{"formula": "MgCdHgTe3(010)", "sg": "Cm", "case": "film thickness 4.6 Å", "xc": "DFT-HSE06", "ionization energy [eV]": 5.9}
{"formula": "Sr2CaIn2As4", "sg": "C2/m", "case": "(010) surface, 8.5 Å film", "xc": "mTASK", "ionization energy [eV]": 3.4}
{"formula": "TlTaSe3", "sg": "Pnma", "case": "(001) surface, 14.7 Å film", "xc": "DFT-r2SCAN", "ionization energy [eV]": 5.3}
{"formula": "TiVPtSe6", "sg": "Cm", "case": "sheet, 2 layers", "xc": "rVV10", "ionization energy [eV]": 5.3}
{"formula": "CsVCl6", "sg": "C2/m", "case": "(010) surface, 10.3 Å film", "xc": "DFT-r2SCAN", "ionization energy [eV]": 7.4}
{"formula": "ZnSiSb2(110)", "sg": "I-42d", "case": "film thickness 10.7 Å", "xc": "DFT-PBEsol", "ionization energy [eV]": 4.7}
{"formula": "HfNiGe(110)", "sg": "F-43m", "case": "film thickness 8.2 Å", "xc": "r²SCAN+rVV10", "ionization energy [eV]": 4.2}
{"formula": "Ag2CdGeSeTe3(010)", "sg": "Cm", "case": "film thickness 8.8 Å", "xc": "PBEsol+D3", "ionization energy [eV]": 5.0}
{"formula": "LaYO3(10-11)", "sg": "P6/mmm", "case": "film thickness 8.1 Å", "xc": "HSE12", "ionization energy [eV]": 5.1}
{"formula": "CaAg2SnS4(100)", "sg": "I-42m", "case": "film thickness 12.2 Å", "xc": "DFT-PBEsol", "ionization energy [eV]": 5.6}
{"formula": "YCuS2(100)", "sg": "Pnma", "case": "film thickness 13.3 Å", "xc": "DFT-PBEsol", "ionization energy [eV]": 5.5}
{"formula": "Cd2Zn3S2Se3(100)", "sg": "Imm2", "case": "film thickness 8.0 Å", "xc": "DFT-PBEsol", "ionization energy [eV]": 5.7}
{"formula": "SrYAuSe3", "case": "(010)-oriented film, ≈8-Å-thick layer with the outermost Se substituted by Te, indices in the ordered crystal's lattice basis", "xc": "rev-vdW-DF2", "ionization energy [eV]": 5.2}
{"formula": "KNa2Sb", "case": "(110)-oriented film, t ≈ 8 Å, outermost Na atoms replaced with Li", "xc": "DFT (LDA)", "ionization energy [eV]": 3.6}
{"formula": "TlCNS", "sg": "Pbcm", "case": "(010) surface, 13.3 Å film", "xc": "TM", "ionization energy [eV]": 5.7}
{"formula": "AgZnVO4(100)", "sg": "I-4", "case": "film thickness 12.6 Å", "xc": "HISS", "ionization energy [eV]": 8.6}
{"formula": "ZrS2", "sg": "P21/m", "case": "(100) surface, 19.2 Å film", "measured": "ZrS2 (P-3m1): ionisation energy = 6.9 eV (single crystal, (001) face, photoemission threshold)", "xc": "DFT-r2SCAN", "ionization energy [eV]": 6.3}
{"formula": "K2CdSbH(010)", "sg": "P21/m", "case": "film thickness 9.6 Å", "xc": "BLYP+D3", "ionization energy [eV]": 2.7}
{"formula": "TiGeO4(110)", "sg": "C2/m", "case": "film thickness 7.0 Å", "xc": "PBEsol+U", "ionization energy [eV]": 7.4}
{"formula": "RhSeI", "sg": "P21/m", "case": "2D sheet, number of layers: 2", "xc": "rev-vdW-DF2", "ionization energy [eV]": 5.3}
{"formula": "Sb6S4Se2Te3", "sg": "Cm", "case": "2D sheet, layer number N = 1", "xc": "rVV10", "remark": "doubtful", "ionization energy [eV]": 5.3}
{"formula": "ordered Zr0.5Ti0.5O2(010)", "sg": "P2/c", "case": "film thickness 10.2 Å", "xc": "PBEsol+U", "ionization energy [eV]": 7.8}
{"formula": "Cs2MoO2S2(001)", "sg": "C2/c", "case": "film thickness 8.7 Å", "xc": "DFT-r2SCAN", "ionization energy [eV]": 5.8}
{"formula": "Cd2Hg2ZnS5(100)", "sg": "I-4m2", "case": "film thickness 8.1 Å", "xc": "DFT-r2SCAN", "ionization energy [eV]": 5.9}